Computed values

| crystal | symmetry | case | theory | result | experimental value |
|---|---|---|---|---|---|
| Ca(OH)2 | Fdd2 | - | r2SCAN+rVV10 | formation enthalpy -2.00 eV atom⁻¹ | Ca(OH)2 (P-3m1): formation enthalpy -986.09 kJ/mol (single crystal, 298.15 K, solution calorimetry) |
| chalcopyrite InCuSe₂ | #122 | - | DFT-r2SCAN | formation enthalpy -0.56 eV atom⁻¹ | formation enthalpy -200 kJ/mol, or -0.52 eV/atom |
| Be3Al4O9 | Cm | - | DFT-r2SCAN | net magnetic moment μ 0.00 μB/atom | - |
| nickel palladium oxide NiPdO₂ | #166 | - | DFT-r2SCAN | density 7.67 g cm⁻³; crystal binding energy relative to isolated atoms 4.51 eV atom⁻¹; total density of states (TDOS) at EF 0.385 per eV per atom | - |
| Cs₂GeF₆ | #225 | - | PBE0 | net magnetic moment μ 0.00 μB/atom | - |
| sodium nickel oxide Na₂NiO₂ | #36 | - | r2SCAN+rVV10 | net magnetic moment μ 0.00 μB/atom | - |
| intermetallic GdAu₄Sn | #216 | - | DFT-r2SCAN | net magnetic moment μ 0.00 μB/atom | - |
| Ti₆Ca₆GeF₄₀ | #2 | - | r2SCAN+U | density 2.62 g cm⁻³; formation energy ΔEcp relative to the most competing phases 27 meV/atom | - |
| lanthanum aluminum fluoride LaAlF₆ | #166 | - | DFT-r2SCAN | shear modulus 46 GPa; Young's modulus 123 GPa | - |
| MgSnB₂O₆ | #148 | - | PBE0 | volume 9.6 Å³/atom | volume 9.55 Å³/atom (diffraction) |
| beryllium manganese fluoride BeMnF₄ | #63 | - | r2SCAN+U | density 3.26 g cm⁻³; formation energy ΔEcp relative to the most competing phases 25 meV/atom | - |
| cesium neptunium oxide CsNpO₄ | #14 | - | DFT-r2SCAN | formation enthalpy -2.63 eV atom⁻¹ | - |
| WNiIr | P21/m | - | DFT-r2SCAN | density 17.84 g cm⁻³; crystal binding energy relative to isolated atoms 6.68 eV atom⁻¹; total density of states (TDOS) at EF 0.88 per eV per atom | - |
| sodium nickel arsenide NaNi₂As₂ | #139 | - | BEEF-vdW | formation enthalpy -0.32 eV atom⁻¹ | - |
| intermetallic BaPd₅ | #191 | - | DFT-r2SCAN | computed electronic band gap 0.00 eV | - |
| Cs2NaYbBr6 | Fm-3m | - | DFT-r2SCAN | volume 35.9 Å³/atom | - |
| copper beryllium iodide Cu₃BeI₅ | #1 | - | DFT-HSE06 | computed electronic band gap 3.37 eV | - |
| Na₂SrCoP₂O₈ | #14 | element: Na | r2SCAN+U | average Na binding energy 4.29 eV atom⁻¹; average voltage for complete sodium deintercalation 4.29 V; relative volume increase over the lattice with all sodium extracted 11.7 %; energy above the convex hull of competing phases for the host emptied of all sodium 104 meV/atom; specific energy as a positive electrode material in sodium cells 601 Wh/kg | - |
| IrSeI | #216 | - | rev-vdW-DF2 | formation enthalpy -0.15 eV atom⁻¹ | - |
| BaB₄O₇ | #31 | - | an optimally tuned hybrid (PBE-based) | tuned SR EXX fraction 34.8 %; second central moment of the Wannier function used in the tuning procedure 0.82 Å² | - |
| Bi₃AgTe₃S₂ | #11 | - | DFT-PBE | density 7.15 g cm⁻³; formation energy ΔEcp relative to the most competing phases 27 meV/atom; crystal binding energy relative to isolated atoms 2.85 eV atom⁻¹ | - |
| iron tin fluoride FeSnF₆ | #148 | - | DFT-r2SCAN | highest magnetic moment on any atom 3.45 μ_B; magnetic polarization J 0.00 T | - |
| Ac₂TeI₂ | #166 | - | DFT-PBE | volume 45.9 Å³/atom | - |
| intermetallic Mn₃Zn | #63 | - | DFT-r2SCAN | net magnetic moment μ 0.95 μB/atom | - |
| barium bismuth oxide Ba₄Bi₂O | #107 | - | r2SCAN+rVV10 | formation enthalpy -1.73 eV atom⁻¹ | - |
| K3AuO | Pm-3m | - | DFT-PBE | formation enthalpy -0.75 eV atom⁻¹ | - |
| potassium mercury oxide K₆Hg₅O₈ | #12 | - | DFT-r2SCAN | volume 21.4 Å³/atom | - |
| potassium thallium lead sulfide KTlPb₂S₃ | #11 | - | r2SCAN+rVV10 | density 6.22 g cm⁻³; crystal binding energy relative to isolated atoms 3.43 eV atom⁻¹ | - |
| PbFeF7 | P21 | transition: Néel | PBE force theorem | force-theorem Weiss temperature -360 K; width of the magnon spectrum from force-theorem calculations 27 meV; spin-wave velocity c from force-theorem calculations 16.0 km/s | - |
| Co₂Cs₂Se₂Cl | #139 | double counting: following, kelvin: 600 | PBEsol+DMFT at 600 K, paramagnetic | computed paramagnetic-phase band gap from dynamical mean-field theory 0.0 eV; DMFT mass enhancement 7.9; Sommerfeld parameter γ per f.u. in dynamical mean-field theory (DMFT) 113.2 mJ/(mol K²); maximum persistent local magnetic moment along one axis in the paramagnetic state (DMFT) 2.0 μ_B; highest DMFT-calculated instantaneous local moment along the quantization axis 2.17 μ_B | - |
| potassium niobium vanadium chloride K₂NbVCl₆ | #164 | - | DFT-HSE06 | computed smallest direct band-gap energy Eg,dir 2.79 eV | - |
| Co₂SiO₄ | #62 | - | r2SCAN+U | formation enthalpy -2.07 eV atom⁻¹ | formation enthalpy -353 kcal/mol (single crystal, 298 K) |